With r²SCAN+D4, we obtain for trigonal PNO (#145) a formation energy of -1.31 eV per atom. In the lab, PNO (alloy, I-42d) shows a formation enthalpy of -371.7 kJ/mol (298 K, high-temperature solution calorimetry in sodium molybdate melt).
Calculations on tetragonal Nb3S2 (#139) with r²SCAN+D3(BJ) yield a formation energy of -0.94 eV per atom.
With PET-OMat-S (machine-learned potential), we obtain for rhombohedral AlSc2Y2N5 (#166) a formation energy of -1.63 eV per atom.
With r²SCAN+D3(BJ), we obtain for tetragonal Rh2LaSi2N (#139) a formation energy of -1.29 eV per atom.
Calculations on tetragonal GaCo2Y3 (#123) with LDA (remark: doubtful: it includes the strain energy of another functional's geometry) yield a formation energy of -0.28 eV per atom.
Calculations on rhombohedral InCsCl2 (#166) with mBEEF yield a formation energy of -1.58 eV per atom.
With PBEsol, we obtain for rhombohedral AlGa5P2As4 (#146) a formation energy of -0.35 eV per atom.
With PET-MAD-S 1.6 (machine-learned potential), we obtain for monoclinic InHg2AgTe3Se (#8) a formation energy of -0.31 eV per atom.
With HSE06, we obtain for hexagonal PdHf2N (#194) (remark: doubtful: it includes the strain energy of another functional's geometry) a formation energy of -1.18 eV per atom.
With PET-MAD-S 1.6 (machine-learned potential), we obtain for ScZnGa2 (R-3m) a formation energy of -0.40 eV per atom.
With PBEsol, we obtain for trigonal Hg5PbS2Te4 (#156) a formation energy of -0.11 eV per atom.
With PET-OMAD-S (machine-learned potential), we obtain for monoclinic ZrLi2KCsSe4 (#3) a formation energy of -1.29 eV per atom.
With HSE06, we obtain for Li4ZrS4 (I-42m) a formation energy of -1.47 eV per atom.
Calculations on Cd5SSe3Te (R3m) with LDA yield a formation energy of -0.49 eV per atom.
Calculations on tetragonal Ag2AuPt (#99) with r²SCAN+SOC yield a formation energy of -0.01 eV per atom.
With rSCAN, we obtain for hexagonal MoWTa2P4 (#187) (remark: doubtful: it includes the strain energy of another functional's geometry) a formation energy of -0.80 eV per atom.
With PBEsol, we obtain for monoclinic Au4MnHf (#12) a formation energy of -0.34 eV per atom.
With r2SCAN, we obtain for tetragonal CuMo2Nb (#123) a formation energy of 0.15 eV per atom.
Calculations on Ti2Cd (I4/mmm) with SCAN yield a formation energy of -0.12 eV per atom.
With PBEsol, we obtain for rhombohedral Sn2NaRbCl6 (#146) a formation energy of -1.41 eV per atom.
With PET-MAD-S 1.6 (machine-learned potential), we obtain for ScAuS2 (R3m) a formation energy of -1.31 eV per atom.
Calculations on orthorhombic PbHf3C (#63) with MACE-MPA-0 (machine-learned potential) yield a formation energy of -0.52 eV per atom.
With OFR2, we obtain for CoCuAl2 (P4/mmm) a formation energy of -0.39 eV per atom.
Calculations on Cd6BeS7 (R3m) with AM05 (remark: doubtful: it includes the strain energy of another functional's geometry) yield a formation energy of -0.57 eV per atom.